Simulation summary

Crystal, Symmetry, Theory, Remark, Result, expt.
ordered NiSe0.5S0.5, I-42d, HSE06, -, size of the largest magnetic moment inside any nickel atomic sphere 1.44 Bohr magnetons; size of the largest magnetic moment inside any selenium atomic sphere 0.21 Bohr magnetons; size of the largest magnetic moment inside any sulfur atomic sphere 0.17 Bohr magnetons, -
RbSrMoF6, Imma, HSE06, -, size of the largest magnetic moment inside any molybdenum atomic sphere 1.71 Bohr magnetons, -
UGeCl6, R-3, HSE06, -, size of the largest magnetic moment inside any uranium atomic sphere 1.88 Bohr magnetons, -
LiV2F6, P42/mnm, HSE06, -, size of the largest magnetic moment inside any vanadium atomic sphere 1.92 Bohr magnetons, -
SrTe2F11, Ibam, HSE06, -, size of the largest magnetic moment inside any fluorine atomic sphere 0.30 Bohr magnetons, -
AlVF6, R-3, HSE06, -, size of the largest magnetic moment inside any vanadium atomic sphere 1.56 Bohr magnetons, -
La4AsN2Te2, C2/m, HSE06, -, size of the largest magnetic moment inside any arsenic atomic sphere 0.38 Bohr magnetons; size of the largest magnetic moment inside any tellurium atomic sphere 0.10 Bohr magnetons, -
EuNiAtO6, P312, HSE06, -, size of the largest magnetic moment inside any europium atomic sphere 5.92 Bohr magnetons; size of the largest magnetic moment inside any nickel atomic sphere 1.71 Bohr magnetons, -
Ba2CePaP4, P2/m, HSE06, -, size of the largest magnetic moment inside any cerium atomic sphere 0.98 Bohr magnetons, -
AgPd4O8, C2/m, HSE06, -, size of the largest magnetic moment inside any palladium atomic sphere 0.55 Bohr magnetons; size of the largest magnetic moment inside any oxygen atomic sphere 0.17 Bohr magnetons, -
FeGeIrO6, P-31c, HSE06, -, size of the largest magnetic moment inside any iron atomic sphere 4.09 Bohr magnetons; size of the largest magnetic moment inside any iridium atomic sphere 0.82 Bohr magnetons, -
Sr2MnFeO6, Fm-3m, HSE06, -, size of the largest magnetic moment inside any iron atomic sphere 3.54 Bohr magnetons; size of the largest magnetic moment inside any manganese atomic sphere 2.87 Bohr magnetons, -
Sr2PdInO6, P21/c, HSE06, -, size of the largest magnetic moment inside any palladium atomic sphere 0.34 Bohr magnetons; size of the largest magnetic moment inside any oxygen atomic sphere 0.12 Bohr magnetons, -
Mg2Al3TiS8, R-3m, HSE06, -, size of the largest magnetic moment inside any titanium atomic sphere 0.80 Bohr magnetons, -
Ba2CaMnO6, C2/c, HSE06, -, size of the largest magnetic moment inside any manganese atomic sphere 2.46 Bohr magnetons; size of the largest magnetic moment inside any oxygen atomic sphere 0.47 Bohr magnetons, -
PrSmBr5, P21/m, HSE06, 4f moments left out, size of the largest magnetic moment inside any samarium atomic sphere 0.17 Bohr magnetons; size of the largest magnetic moment inside any praseodymium atomic sphere 0.16 Bohr magnetons, -
Cr4Si4O13, P-1, HSE06, -, size of the largest magnetic moment inside any chromium atomic sphere 3.13 Bohr magnetons, -
Cu3Mg3(AsO4)4, P21/c, HSE06, -, size of the largest magnetic moment inside any copper atomic sphere 0.77 Bohr magnetons, -
Ce4CmO9, Imm2, HSE06, -, magnitude of the largest Cm magnetic moment within an atomic sphere 6.32 Bohr magnetons; size of the largest magnetic moment inside any cerium atomic sphere 0.51 Bohr magnetons, -
K2TeF7, C2/c, HSE06, -, size of the largest magnetic moment inside any tellurium atomic sphere 0.16 Bohr magnetons; size of the largest magnetic moment inside any fluorine atomic sphere 0.13 Bohr magnetons, -
ZFO, R3m, HSE06, -, size of the largest magnetic moment inside any iron atomic sphere 4.01 Bohr magnetons; size of the largest magnetic moment inside any oxygen atomic sphere 0.33 Bohr magnetons, "ZnFe2O4 (Fd-3m): ordered moment 3 μB (single crystal, for Fe, 6 K, single-crystal neutron diffraction)"
CsBa2MoF8, P2/m, HSE06, -, size of the largest magnetic moment inside any molybdenum atomic sphere 1.77 Bohr magnetons, -
LaRh2O6, P-31m, HSE06, -, size of the largest magnetic moment inside any rhodium atomic sphere 0.68 Bohr magnetons; size of the largest magnetic moment inside any oxygen atomic sphere 0.20 Bohr magnetons, -
NaFeP2O7, P21/c, HSE06, -, size of the largest magnetic moment inside any iron atomic sphere 4.09 Bohr magnetons, -